{"formula": "InS (indium monosulfide)", "sg": "P63/mmc", "case": "at 2 gigapascals", "experiment": "InS (Pnnm) at ambient pressure: volume 23.29 Å³/atom (diffraction)", "xc": "PBE+D3(BJ)", "atomic volume [Å³/atom]": 25}
{"formula": "LiSbSe2", "sg": "Pmmm", "xc": "GGA-PBE", "atomic volume [Å³/atom]": 23}
{"formula": "Ca2Mg2HfScGe4", "sg": "Amm2", "case": "biaxial ε∥ = -0.8%, (001) plane", "xc": "PET-MAD-S 1.6 (machine-learned potential)", "atomic volume [Å³/atom]": 21}
{"formula": "NiW2", "sg": "Fm-3m", "xc": "r²SCAN", "atomic volume [Å³/atom]": 16}